## GeRhTe3 (space group R-3), sheet, 2 layers
HSE06+D3 results
electron affinity χ: 4.24 eV

## Ca2SnBiO6 (space group R3), neutral H interstitial, 30-atom cell, from the pure elements
LDA results
remark: doubtful: it includes the strain energy of another functional's geometry
ΔE_f: 0.59 eV

## Sb2S2Se (space group R-3m)
HSE06+D3(BJ) results
computed max. energy gap near E_F: 0.881 eV
computed energy of the lowest unoccupied state relative to the highest occupied state: 0.881 eV
experiment: Sb2S2Se (alloy, Pnma): band gap = 1.42 eV (film, optical transmission)

## Ni5AgSe8 (space group I-4m2), neutral Se-on-Ni antisite (SeNi) (4-fold site), 28-atom cell
PBEsol results
density of electronic states g(E) within roughly 0.4 eV on either side of the Fermi level: 0.567 states/eV per atom